In experiments on unstrained HgO (Pnma), the band gap is 1.9 eV (powder). HSEsol predicts that cubic HgO (mercury oxide) (space group Pm-3m, No. 221) (on the lattice of CdO) has a computed VBM–CBM gap of 0.00 eV.
HSE gives rhombohedral Cd$_{2}$SiGeO$_{6}$ (space group R-3, No. 148) (R-3 order with 100% unlike pairs) a ρ$_{calc}$ of 6.437 g cm⁻³, a mean nearest-neighbor separation of 1.891 angstrom, a unit-cell edge length a of 5.001 angstrom and a c of 30.13 angstrom.